DFT results

Within DFT (PBEsol), Sn6CO (space group P312) is found to have a cell volume per atom of 21.3 Å³/atom.

BiLiCs2Br6 (space group Fm-3m) was studied in SCAN, where its cell volume per atom equals 34.7 Å³/atom.

Mn2ZnSe4 (space group Fd-3m) was studied in DFT (PBEsol), where its total magnetic moment per atom equals 1.12 μB/atom.

Within r2SCAN meta-GGA, GaMg2AgS4 (space group Pmn21) is found to have a ρ of 3.327 g/cm3, a mean NN distance of 2.353 Å, a unit-cell edge length a of 8.074 Å, a lattice parameter b of 6.757 Å, a lattice constant c of 6.485 Å and an average distance from the Mg site to its 4 nearest neighbors of 2.444 Å.

Fe5BSi2 (space group I4/mcm) was studied in DFT (PBE), where its cell volume per atom equals 10.4 Å³/atom.

PtSSe (space group C2/m) (-2.4% biaxial strain in the (001) plane) was studied in PBE+D3(BJ), where its E_strained − E_unstrained equals 14.51 meV atom⁻¹ and its avg. in-plane stress (+ = tension) equals -5.601 GPa.

Fe3CoB4 (space group Pm) was studied in DFT (PBEsol), where its shortest B–X distance (X in the first shell) equals 1.799 Å and its maximum distance from B to its first-shell neighbors equals 1.805 Å.

Within r2SCAN meta-GGA, FeCo4SbO8 (space group C2/m) is found to have a largest on-site spin moment of 4.070 μ_B.

ZnHgS2 (space group P63mc) was studied in r2SCAN meta-GGA, where its cell volume per atom equals 22.7 Å³/atom.

AgSbS2 (space group R3m) was studied in DFT (PBEsol), where its cell volume per atom equals 22.8 Å³/atom. As measured, AgSbS2 (C2/c) has a volume of 23.17 Å³/atom (diffraction).

AuCuO2 (space group R-3m) was studied in AM05, where its heat of formation equals 0.06 eV/atom.

Within DFT (PBEsol), rock-salt TiC (space group Fm-3m) (at 12 GPa) is found to have a unit-cell edge length a of 4.235 Å, a ρ of 5.235 g/cm3, a mean NN distance of 2.118 Å, a shortest C–X distance (X in the first shell) of 2.118 Å, a maximum distance from C to its first-shell neighbors of 2.118 Å and a volume change of -4.078 %. In experiments on TiC (Fm-3m) at ambient pressure, a = 4.32 Å. In experiments on TiC (cubic, Fm-3m) at ambient pressure, the density is 4.92 g/cm³ (theoretical).

Within DFT-LDA, Tl6ClBr5 (space group C2/m) is found to have a calculated band gap of 1.70 eV.

PdPtGe (space group Amm2) (+3.6% shear strain between [010] and [001]) was studied in LAK, where its electronic DOS in a window of about ±0.2 eV centered on the Fermi energy equals 0.216 states/eV per atom.

Within vdW-DF2, GaAlSbAs (space group Pmm2) (remark: without LO-TO splitting) is found to have a maximum zone-center phonon frequency (no LO-TO splitting) of 306 1/cm.

CuGaInO4 (space group R3m) was studied in r2SCAN+D4, where its electronic DOS in a window of about ±0.2 eV centered on the Fermi energy equals 0.166 states/eV per atom, its spin polarisation near the Fermi level equals -95.13 % and its largest on-site spin moment equals 0.673 μ_B.

Mg4Si3GeN8 (space group P1) was studied in SevenNet-0+D3(BJ) (machine-learned potential) (remark: without LO-TO splitting), where its maximum zone-center phonon frequency (no LO-TO splitting) equals 919 1/cm.

Sn2NiPdCu4 (space group Pmm2) (-2% biaxial strain in the (001) plane) was studied in DFT-LDA, where its electronic DOS in a window of about ±0.2 eV centered on the Fermi energy equals 0.380 states/eV per atom.

Co5La (space group Cccm) (-3.6% uniaxial strain along [010]) was studied in CHGNet 0.3.0 (machine-learned potential), where its E_strained − E_unstrained equals 5.758 meV atom⁻¹ and its stress along the uniaxial loading direction (positive for tension) equals -3.518 GPa.

Pb2Ag5O6 (space group P-31m) (-1.5% biaxial strain in the (11-20) plane, other dimensions held) was studied in DFT (PBE), where its mean NN distance equals 2.163 Å, its shortest Pb–X distance (X in the first shell) equals 2.259 Å and its maximum distance from Pb to its first-shell neighbors equals 2.265 Å.

Within DFT (PBEsol), MgPbS2 (space group R-3m) is found to have a heat of formation of -0.96 eV/atom.

TlBiRbCsCl6 (space group F-43m) was studied in DFT (PBEsol) (remark: without LO-TO splitting), where its maximum zone-center phonon frequency (no LO-TO splitting) equals 266 1/cm.

Within DFT (PBEsol), Sn4Cu3Au (space group P2/m) (+1.5% biaxial strain in the (001) plane) is found to have a unit-cell edge length a of 5.195 Å, a lattice parameter b of 4.250 Å, a lattice constant c of 7.102 Å, a ρ of 9.132 g/cm3, a mean NN distance of 2.635 Å and a shortest Au–X distance (X in the first shell) of 2.598 Å.

Within DFT (PBEsol), NbGeSb (space group P4/nmm) (-1.5% uniaxial strain along [110]) is found to have a unit-cell edge length a of 3.672 Å, a lattice constant c of 8.227 Å, a ρ of 8.601 g/cm3, a mean NN distance of 2.710 Å, a shortest Ge–X distance (X in the first shell) of 2.576 Å and a maximum distance from Ge to its first-shell neighbors of 2.727 Å.